Calculated properties

* layered lithium niobite, (10-10) plane strained biaxially by -2%: PBEsol static permittivity 14
* InGaAl3N5 (Imm2): PBEsol static permittivity 10
* BeMg3Te4 (P-43m): r²SCAN+D3(BJ)-ATM static permittivity 8
* RbCuSe (I4/mmm): r2SCAN static permittivity 6
* Al4CN2O (I-42m): PBEsol static permittivity 10
* LuBiO3 (R-3), at 4 gigapascals: r2SCAN static permittivity 26
* strontium metaniobate (C2/m): PBEsol static permittivity 16 [lab value: SrNb2O6 (P21/c): static permittivity = 28 (polycrystal, 92% dense, 295 K, dielectric spectroscopy)]
* Rb2Mg3SiAs4 (C222): PBEsol (remark: doubtful) static permittivity 14
* RbKBr2F2 (Cmcm): PBEsol static permittivity 9
* KTe (Pbam), on the lattice of RbTe: r2SCAN (remark: doubtful) static permittivity 11
* NaAuBaTeSe (P2): r2SCAN static permittivity 11
* K2NaSc3Se6 (Cm): PBEsol static permittivity 17
* BaHfN2 (P4/nmm): r2SCAN static permittivity 28
* La3YO4F4 (I4mm): r2SCAN static permittivity 14
* In2Al3PAs4 (I-4m2), applied [001]–[100] shear of +1.2%: r2SCAN static permittivity 12
* BeCdZn2Te4 (R3m): PBEsol (remark: doubtful) static permittivity 11
* Na2HOCl (P2_1/m): r2SCAN static permittivity 6
* BeZn2CdS4 (P-42m): r2SCAN static permittivity 9
* indium niobate (Pnc2): r²SCAN+D3(BJ) static permittivity 19
* lanthanum indate (P6_3/mmc), [11-20] axis strained uniaxially by -3%: r2SCAN static permittivity 19 [lab value: unstrained LaInO3 (orthorhombic perovskite, Pnma): static permittivity = 23.7 (single crystal)]
* Li2CaBr4 (C2/m): r2SCAN static permittivity 6
* double perovskite strontium aluminum niobate, uniaxial ε_[110] = +1.6%, ε⊥ = 0: r2SCAN static permittivity 28 [lab value: unstrained Sr2AlNbO6 (Fm-3m): static permittivity = 19 (ceramic, at 8.3 GHz, sintered in oxygen)]
* θ-aluminum oxide (C2/m), uniaxial ε_[010] = -1.5%, ε⊥ = 0: r2SCAN static permittivity 8 [lab value: unstrained Al2O3 (R-3c): static permittivity = 10 (substrate, at 10 GHz)]
* K2AuI (Fm-3m): PBEsol static permittivity 9